Calculated properties

We ran LDA on an antimony-on-cadmium substitution (site 2 of 6) in Cd3ZnS3Te in P1 (1 in every 12 substituted) (remark: doubtful) and found that its net spin magnetic moment per cell is 0.500 μ_B and its largest atomic spin magnetic moment is 0.238 μ_B.
When TmMn2Ge2(100) in I4/mmm (slab thickness = 3.9 Å) is calculated with PBEsol, the spin polarisation of the electronic states near the Fermi level is -75.38 % and the largest atomic spin magnetic moment is 2.825 μ_B.
When a neutral nickel interstitial in Ni2AgTe3 in P-3m1 (relative to the pure elements, supercell of 36 atoms) is calculated with PBEsol, the energy of formation is -0.14 eV.
When undoped MgTiNi2Sb2 (alloy, F-43m) is measured, the band gap is 0.22 eV (thermal activation of electrical conductivity). We ran HSE06 on Cu substituting for Ni in MgTiNi2Sb2 in I-42d (1 in 8) and found that its calculated maximum bandgap in the neighbourhood of the Fermi energy is 0.367 eV and its calculated E_LUMO − E_HOMO is 0.000 eV.
We ran WC on Sc3PdAl3Si2(10-10) in P-62m (slab thickness = 17.1 Å) (remark: doubtful: it includes the strain energy of another functional's geometry) and found that its surface energy per unit area is 1.58 J m⁻².
We ran BEEF-vdW on Pb8S5Se3 in P-1 and found that its calculated maximum bandgap in the neighbourhood of the Fermi energy is 0.418 eV and its calculated E_LUMO − E_HOMO is 0.418 eV.
We ran r2SCAN+D3(BJ) on SrPtO3(11-20) in R-3 (slab thickness = 11.1 Å) and found that its surface energy per unit area is 1.27 J m⁻².
When BaCaTe4 in P4/nbm is calculated with LDA, the calculated E_LUMO − E_HOMO is 0.142 eV.
We ran HSEsol on an ultrathin sheet of SrH2S2 in P-3m1 (2L) and found that its calculated minimum direct band gap is 4.771 eV and its orientationally averaged effective hole mass (harmonic average) is 0.794 m₀.
We ran LDA on Co4Ni5(100) in I4/mmm (slab thickness = 11.0 Å) and found that its net magnetic moment μ is 1.09 μ_B/atom.
When neutral sulfur on the mercury site in HgIn2S4 thiospinel (relative to the pure elements, supercell of 28 atoms) is calculated with HSE06, the energy of formation is 2.15 eV.
We ran HSE06 on the (100) surface of Ge3Si in P21/m (13.7 Å film, hydrogen-capped) and found that its VBM depth below vacuum is 4.66 eV.
When W substituting for Zr in ZrTiSe4 in P2/m (1 in 4) is calculated with rVV10, the average DOS within approximately ±0.4 eV of the Fermi level is 0.453 states/eV per atom.
When PdSnSe2(11-20) in R-3m (slab thickness = 3.9 Å) is calculated with rVV10, the average DOS within approximately ±0.2 eV of the Fermi level is 0.482 states/eV per atom.
When Ta16Cu2Au2AlGa3 in I422 is calculated with r²SCAN, the volume is 17.0 A^3/atom.
When Mg2GaAlIn2O8 in Cm is calculated with r²SCAN, the lowest photon energy hν with α ≥ 10 μm⁻¹ is 4.326 eV, the reflectance (589 nm) is 9.722 %, the refractive index n (λ = 589 nm) is 1.906, the absorption index k at 589 nm is 0.000, the refractive index n (λ = 193 nm) is 2.111 and the absorption index k at 193 nm is 0.426.
When Zr6Al2P(10-10) in P-62m (slab thickness = 13.0 Å) is calculated with r²SCAN, the average DOS within approximately ±0.2 eV of the Fermi level is 0.910 states/eV per atom.
When AuCu(110) in Pm-3m (slab thickness = 10.8 Å) is calculated with rev-vdW-DF2, the WF is 5.26 eV.
We ran PET-OMat-S (machine-learned potential) on MgCdZn2Se4 in Cm and found that its formation energy from the elements is -0.81 eV atom⁻¹.
When the (10-10) surface of Mg3Y3CuSi2 in P-62m (6.2 Å film) is calculated with PET-OMAD-S (machine-learned potential), the surface energy per unit area is 1.33 J m⁻².
We ran PBEsol on LiPoO2Br in P2_1/m (remark: doubtful) and found that its orientationally averaged effective hole mass (harmonic average) is 2.611 m₀.
When neutral phosphorus on the arsenic site in Ga4PAs2Sb in P-42m (supercell size: 32 atoms) is calculated with DD-r2SCANH, the calculated maximum bandgap in the neighbourhood of the Fermi energy is 0.890 eV and the calculated E_LUMO − E_HOMO is 0.890 eV.
We ran PBEsol on a palladium-on-scandium substitution in thortveitite (Sc2Si2O7) (doped with 25% palladium) and found that its net spin magnetic moment per cell is 1 μ_B and its largest atomic spin magnetic moment is 0.580 μ_B.
When a (11-20) surface slab of SrCu (ca. 8 Å thick, outermost copper exchanged for lithium) is calculated with PBEsol, the average nearest-neighbor distance is 2.838 Å, the vertical distance between the top and bottom atoms is 7.223 Å and the nearest-neighbor distance between a substituted site and the rest of the film is 2.697 Å.